Simulation summary

Q: What does optB88-vdW give for W substituting for Ti in ZrTiSi4 [F222] (25% W)?
A: The N(E) within ~0.4 eV of E$_{F}$ is 0.305 states/eV per atom.

Q: What does DFT (PBEsol) give for Zn incorporated on the In sublattice in hexagonal Sc$_{6}$CdIn [P$\bar{6}$m2, hexagonal] (1/6 substitution) (remark: doubtful)?
A: The N(E) within ~0.4 eV of E$_{F}$ is 1.349 states/eV per atom.

Q: What does DFT (r2SCAN) give for tetragonal TiNbCN [P4/mmm, tetragonal]?
A: The N(E) within ~0.4 eV of E$_{F}$ is 0.369 states/eV per atom.

Q: What does DFT (r2SCAN) give for Sn incorporated on the W sublattice (site 1 of 2) in orthorhombic VW$_{2}$N$_{3}$ [Amm2, orthorhombic] (x_Sn = 25%) (remark: doubtful: the average over energy may be far from the value at the Fermi level itself, and can even change the other way)?
A: The N(E) within ~0.4 eV of E$_{F}$ is 0.403 states/eV per atom.

Q: What does DFT (PBEsol) give for C incorporated on the N sublattice in cubic Cu$_{4}$SnN$_{4}$ [P$\bar{4}$3m, cubic] (x_C = 25%)?
A: The N(E) within ~0.4 eV of E$_{F}$ is 0.611 states/eV per atom.

Q: What does DFT (PBEsol) give for C incorporated on the N sublattice (next to 1 Nb and 5 Ta) in monoclinic Ta$_{2}$NbN$_{3}$ [Cm, monoclinic] (x_C = 11.1%) (remark: doubtful)?
A: The N(E) within ~0.4 eV of E$_{F}$ is 0.229 states/eV per atom.

Q: What does DFT (PBE) give for Sn incorporated on the Sb sublattice (site 1 of 2) in trigonal Ga$_{3}$AsSb$_{2}$ [P3m1, trigonal] (biaxially strained by +3% in the (0001) plane ({111} in cubic notation), substituted fraction 1/8)?
A: The N(E) within ~0.4 eV of E$_{F}$ is 0.146 states/eV per atom.

Q: What does DFT (PBEsol) give for Y incorporated on the Lu sublattice in tetragonal LuCu$_{5}$ [I$\bar{4}$m2, tetragonal] (-2% (001) epitaxial strain, dopant fraction 1/4)?
A: The N(E) within ~0.4 eV of E$_{F}$ is 0.463 states/eV per atom.

Task: estimate the DFT (LDA) result for Bi incorporated on the Fe sublattice in a sheet of FeS (ferrous sulfide) (x_Bi = 25%).
Answer: N(E) within ~0.4 eV of E$_{F}$ 0.707 states/eV per atom, net μ$_{spin}$ per cell 0.000 μ_B and largest local spin magnetic moment μ$_{spin}$ 0.000 μ_B

Task: estimate the DFT (LDA) result for Ga substituting for Si (site 2 of 2) in PtPdSi2 [Pmn21] (25% Ga).
Answer: N(E) within ~0.4 eV of E$_{F}$ 0.233 states/eV per atom

Q: What does DFT (r2SCAN) give for orthorhombic NbMnP [Pnma, orthorhombic]?
A: The N(E) within ~0.4 eV of E$_{F}$ is 0.669 states/eV per atom, the spin polarization near E$_{F}$ is -19.08 % and the largest local spin magnetic moment μ$_{spin}$ is 1.858 μ_B.
Measurements on it find an ordered moment of 1.2 μB (orthorhombic Pnma, for Mn, earlier magnetic structure determination).

Q: What does DFT (LDA) give for hexagonal ThRhAl [P$\bar{6}$2m, hexagonal]?
A: The N(E) within ~0.4 eV of E$_{F}$ is 0.668 states/eV per atom.

Q: What does DFT (LDA) give for In incorporated on the Si sublattice in trigonal Zr$_{3}$Cu$_{4}$Si$_{2}$ [P31m, trigonal] (1/6 substitution)?
A: The N(E) within ~0.4 eV of E$_{F}$ is 0.434 states/eV per atom.

Q: What does DFT (LDA) give for WVSe4 [P-6m2]?
A: The N(E) within ~0.4 eV of E$_{F}$ is 0.334 states/eV per atom, the spin polarization near E$_{F}$ is -15.67 % and the largest local spin magnetic moment μ$_{spin}$ is 0.852 μ_B.

Q: What does optB88-vdW give for neutral interstitial N in rock-salt hafnium mononitride (32-site supercell)?
A: The N(E) within ~0.4 eV of E$_{F}$ is 0.291 states/eV per atom.

Task: estimate the r²SCAN+rVV10 result for Cl incorporated on the Se sublattice (site 1 of 6) in monoclinic NbWSSe$_{3}$ [Pm, monoclinic] (x_Cl = 8.33%) (remark: doubtful).
Answer: N(E) within ~0.4 eV of E$_{F}$ 0.362 states/eV per atom

Q: What does DFT (r2SCAN) give for a neutral Ti antisite on the Si site in FeB-type titanium monosilicide (32-site supercell)?
A: The N(E) within ~0.4 eV of E$_{F}$ is 0.502 states/eV per atom.

Task: estimate the DFT (PBEsol) result for Pt incorporated on the Cu sublattice in Heusler ScCu$_{2}$In [Fm$\bar{3}$m, cubic] (1/16 substitution).
Answer: N(E) within ~0.4 eV of E$_{F}$ 0.389 states/eV per atom

Task: estimate the DFT (PBEsol) result for neutral interstitial Si in trigonal ordered Sn$_{0.25}$Si$_{0.25}$Ge$_{0.5}$ [P3m1, trigonal] (36-site supercell).
Answer: N(E) within ~0.4 eV of E$_{F}$ 0.208 states/eV per atom

Task: estimate the DFT (PBEsol) result for Fe incorporated on the Ru sublattice in cubic RuRhAgAl [F$\bar{4}$3m, cubic] (1/8 substitution).
Answer: N(E) within ~0.4 eV of E$_{F}$ 1.079 states/eV per atom, spin polarization near E$_{F}$ -8.91 %, net μ$_{spin}$ per cell 4.204 μ_B and largest local spin magnetic moment μ$_{spin}$ 2.989 μ_B

Q: What does PW91 give for MoNiAl4 [I4/mmm] (remark: doubtful)?
A: The N(E) within ~0.4 eV of E$_{F}$ is 0.359 states/eV per atom.

Q: What does DFT (r2SCAN) give for monoclinic Ta$_{3}$TiC$_{4}$ [C2/m, monoclinic]?
A: The N(E) within ~0.4 eV of E$_{F}$ is 0.300 states/eV per atom.

Task: estimate the DFT (LDA) result for ordered ReS₁.₅Se₀.₅ [Pm, no. 6].
Answer: N(E) within ~0.4 eV of E$_{F}$ 0.306 states/eV per atom

Task: estimate the DFT (r2SCAN) result for Mn incorporated on the Nb sublattice in hexagonal TaNb$_{2}$P$_{3}$ [P$\bar{6}$m2, hexagonal] (1/8 substitution).
Answer: N(E) within ~0.4 eV of E$_{F}$ 0.281 states/eV per atom, spin polarization near E$_{F}$ 21.70 %, net μ$_{spin}$ per cell 1.829 μ_B and largest local spin magnetic moment μ$_{spin}$ 2.990 μ_B

Q: What does DFT (PBEsol) give for PtCoNi2Si4 [Pm]?
A: The N(E) within ~0.4 eV of E$_{F}$ is 0.289 states/eV per atom.

Q: What does GFN1-xTB (tight binding) give for Mo incorporated on the W sublattice in hexagonal NbWS$_{4}$ [P$\bar{6}$m2, hexagonal] (1/4 substitution)?
A: The N(E) within ~0.4 eV of E$_{F}$ is 0.487 states/eV per atom.

Task: estimate the r²SCAN+rVV10 result for monoclinic ordered PtNiSi$_{0.5}$Ge$_{1.5}$ [Pm, monoclinic].
Answer: N(E) within ~0.4 eV of E$_{F}$ 0.319 states/eV per atom

Task: estimate the DFT (PBE) result for S incorporated on the N sublattice in hexagonal Zr$_{2}$CN [P$\bar{6}$m2, hexagonal] (1/8 substitution).
Answer: N(E) within ~0.4 eV of E$_{F}$ 0.260 states/eV per atom

Q: What does DFT (PBE) give for Hf3ZrTe5Se3 [Cm]?
A: The N(E) within ~0.4 eV of E$_{F}$ is 0.211 states/eV per atom.

Task: estimate the PBE+D3(BJ) result for the neutral B interstitial in hexagonal ZrBr$_{3}$ (zirconium tribromide) [P6$_{3}$/mcm, hexagonal] (24-site supercell).
Answer: N(E) within ~0.4 eV of E$_{F}$ 0.260 states/eV per atom

Q: What does DFT (PBE) give for the neutral H interstitial in tetragonal Fe (iron) [I4/mmm, tetragonal] (32-site supercell) (remark: doubtful: the result may have an error that comes from the set-up or the analysis)?
A: The N(E) within ~0.4 eV of E$_{F}$ is 1.253 states/eV per atom.

Task: estimate the DFT (PBE) result for C incorporated on the N sublattice (next to 6 Hf) in cubic ordered Hf$_{0.75}$Zr$_{0.25}$N [Pm$\bar{3}$m, cubic] (x_C = 25%) (remark: doubtful).
Answer: N(E) within ~0.4 eV of E$_{F}$ 0.273 states/eV per atom